Simulation summary

We ran PBE+D3 on AlGaInSb3 (010) in Cm (19.9 Å slab) and found that its electron affinity is 3.79 eV.
We ran HSE03 on a neutral In vacancy (site 2 of 2) in YScInN3 in P3m1 (36-atom cell) (remark: doubtful: the moment doesn't fit the electron count, so bands are partly filled on this k-mesh) and found that its calculated largest energy gap near the Fermi level is 1.860 eV, its calculated energy separation between the highest filled and lowest empty states is 0.000 eV, its net spin magnetization integrated over the cell is 2.556 μB and its maximum atom-resolved spin moment is 0.379 μB.
We ran DFT (PBEsol) on the neutral Vac(Si) defect (site 10 of 10) in ordered Sn0.0625Ge0.0625Si0.875 in Cm (32-atom supercell) and found that its average displacement of first-nearest-neighbor atoms away from the defect site is -0.345 Å and its largest atomic shift in the host crystal is 1.084 Å.
We ran DFT (r2SCAN) on TaGaSr2O6 in P4/mcc (remark: doubtful: it includes the strain energy of another functional's geometry) and found that its formation energy is -3.01 eV per atom.
When α-GeS is calculated with rev-vdW-DF2, the unit-cell edge length a is 10.62 Å, the b is 3.687 Å, the unit-cell parameter c is 4.293 Å, the ρ is 4.137 g/cm^3, the mean distance to the closest neighbouring atom is 2.459 Å and the avg. interlayer spacing is 5.310 Å. Experiment gives GeS (Pnma) a = 10.494, b = 3.642, c = 4.305 Å (orthorhombic layered, single crystal, 300 K, single-crystal XRD, on the paper's own axes) and a density of 4.24 g/cm³ (single crystal, 298 K).
When ordered InSe0.5S0.5 (100) in Pmn21 (8.2 Å slab) is calculated with BLYP+D3, the VBM depth below vacuum is 5.25 eV.
When the W(Nb) defect (next to 6 Sb) in ordered Ta0.25Nb0.75As0.5Sb0.5 in Pmm2 (8.33% W doping) is calculated with DFT (r2SCAN), the unit-cell edge length a is 3.567 Å, the b is 3.572 Å, the unit-cell parameter c is 12.13 Å, the mean dopant-site bond length (CN = 6) is 2.727 Å and the ΔV/V (per-atom volumes) is -0.546 %.
We ran DFT (LDA) on the (110) surface of CoNiSi2 in Pmm2 (4.3 Å film) and found that its electron work function is 5.12 eV.
When VTeSe in P3m1 is calculated with PBE+D3(BJ), the V/N is 21.1 A^3/atom.
When the Pb(Al) defect (site 2 of 3) in Al5InAs6 in P-3m1 (5% Pb doping) is calculated with DFT (r2SCAN), the density of states within about 0.4 eV of the Fermi energy is 0.234 states/eV per atom.
When the (110) surface of Ti2GaAl in Pmmm (11.6 Å film) is calculated with PW91, the density of states within about 0.2 eV of the Fermi energy is 1.104 states/eV per atom.
When the neutral Ir(i) defect in Pb2Ir2O7 in Fd-3m (44-atom cell, chemical potentials of the pure elements) is calculated with DFT (r2SCAN) (remark: doubtful: it includes the strain energy of another functional's geometry), the E_form is 5.84 eV.
We ran SCAN on ordered Hf0.25Zr0.75Al3 in Amm2 (remark: doubtful: it includes the strain energy of another functional's geometry) and found that its formation energy is -0.50 eV per atom.
We ran DFT (PBEsol) on zinc-blende Sn0.5Ge0.5 (110) (H-terminated 8.6 Å slab) and found that its electron affinity is 3.78 eV.
We ran PET-OMat-S (machine-learned potential) on the Mn(Li) defect in LiH in R-3m (1-in-16 doping, with -2.4% equibiaxial strain parallel to (111)) and found that its ΔE_sub is 1.68 eV.
When the neutral Vac(Ge) defect (site 3 of 3) in Si2CGe in Pm (24-atom supercell) is calculated with DFT (LDA), the density of states within about 0.4 eV of the Fermi energy is 0.169 states/eV per atom.